Simulation summary

calcium carbide-II (C2/c, monoclinic) | HSE06 | volume: 16 Å³/atom [observed: CaC2 (P-1): volume 16.32 Å³/atom (diffraction)]
TaRuNi4 (F-43m, cubic) | PBEsol | volume: 12 Å³/atom
Cd2AsI (I-42d, tetragonal) | vdW-DF3-opt2 | volume: 34 Å³/atom
AuCuIn2O4 (P-6m2, hexagonal), P = 4 GPa | HSE06 | volume: 14 Å³/atom
Bi6S2Se2Te5 (C2/m, monoclinic) | PET-MAD-S 1.6+D3(BJ) (machine-learned potential) | volume: 32 Å³/atom
Sr2BaCd (P4mm, tetragonal) | r2SCAN+SOC | volume: 47 Å³/atom
Cd5HgS4Se2 (C2, monoclinic) | BEEF-vdW | volume: 25 Å³/atom
PdAuSn2 (P-3m1) | PBEsol | volume: 21 Å³/atom